DFT results

## η-AuSn$_4$(010) slab (Ccce, No. 68), 5.9 Å thick
HSE06 results
electron work function: 3.75 eV

## lanthanum trifluoride (P6$_3$/mmc, No. 194)
r²SCAN results
calculated bandgap: 6.76 eV
measured: LaF3 (P-3c1): band gap 11.2 eV (at an unstated temperature)

## W5MoIr5Cu (Pm)
r²SCAN results
cell parameter a: 5.556 Å
cell parameter along the b axis: 4.436 Å
c lattice constant: 7.297 Å

## Li3Hg2In3SeS7 (P1)
r²SCAN results
bulk modulus: 43 GPa

## Mg$_2$GeSi$_2$O$_8$ (C2/m, No. 12), neutral Ge on the Si site, 26 atoms per supercell, pure elements as reference
r²SCAN results
defect formation enthalpy ΔH$_f$: 3.41 eV

## Ti$_3$AsSe$_3$(10$\bar{1}$0) slab (P6$_3$/m, No. 176), 8.5 Å thick
LDA results
DOS near E$_F$ (about ±0.2 eV): 0.588 states/eV per atom

## Y4AsTe3 (Cmmm), neutral N interstitial, 32-atom cell
optB88-vdW results
DOS near E$_F$ (about ±0.4 eV): 0.399 states/eV per atom

## Al$_4$PAsSb$_2$(010) slab (Cm, No. 8), 8.3 Å thick
r²SCAN results
VBM depth below vacuum: 5.41 eV

## W$_2$GeSi$_3$(001) slab (P2$_1$/m, No. 11), 7.9 Å thick
PBEsol results
electron work function: 4.84 eV

## NbGeAs (P4/nmm, No. 129)
GAM results
DOS near E$_F$ (about ±0.4 eV): 0.297 states/eV per atom

## Sc$_4$AlInN$_6$ (Cmmm, No. 65)
MS2 results
harmonic average of the effective mass of holes over crystal directions: 0.483 mₑ

## NiAs-type aluminum arsenide
r²SCAN results
cell parameter a: 3.757 Å
c lattice constant: 5.912 Å
crystal density: 4.684 g/cc
mean nearest-neighbor separation: 2.625 Å
average distance between As and its 6 nearest neighbours: 2.625 Å
measured: AlAs (F-43m): density 3.729 g/cm³ (300 K)

## Ti$_3$NTe (Cmcm, No. 63), neutral Te on the Ti site (site 1 of 2), 30 atoms per supercell, pure elements as reference
r²SCAN results
defect formation enthalpy ΔH$_f$: 5.12 eV

## stannite-type CZTSe, substitutional Ir impurity at the Sn site, 1 in every 4 substituted
PBEsol results
ΔE$_{sub}$: 2.06 eV

## SrYAu$_2$Zn$_2$ (P$\bar{3}$m1, No. 164)
PBEsol results
bulk modulus: 64 GPa

## CuAu$_5$Sn$_4$, (110) slab, thickness ≈ 12 Å, Si substituted for the outermost Sn
PBEsol results
mean nearest-neighbor separation: 2.566 Å
thickness between the outermost atoms: 9.771 Å
distance from a substituted site to the nearest host atom in the film: 2.395 Å